| Formula | Space group | observed | Method | Remark | Result |
|---|---|---|---|---|---|
| SrC2O2N2 | R3c | volume 12.28 Å³/atom (diffraction) | r²SCAN | - | V/N 12.2 Å^3/atom |
| CaAl2O4 | P2_1/m | - | HSE | - | calculated band gap Eg 6.92 eV |
| Ti5WC6(131) slab | C2/m | - | r²SCAN | - | work function Φ 3.96 eV |
| Bi4MnSi5O18 | Pm | - | HSE | - | calculated minimum direct band gap 2.66 eV; density 5.55 g/cm³; energy relative to competing phases 63 meV per atom |
| Ti3GeN2 | P63/mmc | - | r²SCAN | - | formation energy per atom -1.51 eV/atom |
| Mg2GaSbN4(010) slab | Pmn2_1 | - | r2SCAN+rVV10 | - | ionization potential 4.95 eV |
| ErTa3O9 | P2_1/m | - | r²SCAN | 4f moments left out | total magnetic moment per atom 0.00 Bohr magnetons per atom |
| Ag16ZnGa6B8PoS32 | I-4 | - | r²SCAN | - | shear modulus of elasticity 16 GPa; modulus of elasticity 45 GPa |